Simulation summary

Q: What does MACE-MPA-0 (machine-learned potential) give for FePdNi2 [R3m]?
A: The lowest optical phonon frequency at Γ (imaginary shown as negative) is 85.63 1/cm.

In the lab, LuTaO4 (M'-type fergusonite, P2/a, P2/c) shows an electronic permittivity of 4.18 (ceramic, 300 K, infrared reflectivity fit).
Q: What does DFT-PBEsol give for M-type LuTaO4 [C2/c]?
A: The lowest optical phonon frequency at Γ (imaginary shown as negative) is 103.4 1/cm, the average high-frequency dielectric constant is 4.852 and the static refractive index n(0) averaged over directions is 2.203.

Q: What does PET-OMat-S (machine-learned potential) give for orthorhombic AgNiCu2Al4 [Pmmm, No. 47]?
A: The lowest optical phonon frequency at Γ (imaginary shown as negative) is 36.49 1/cm.

Q: What does PET-OMAD-S (machine-learned potential) give for NbTa5 [Cmmm]?
A: The lowest optical phonon frequency at Γ (imaginary shown as negative) is 62.56 1/cm.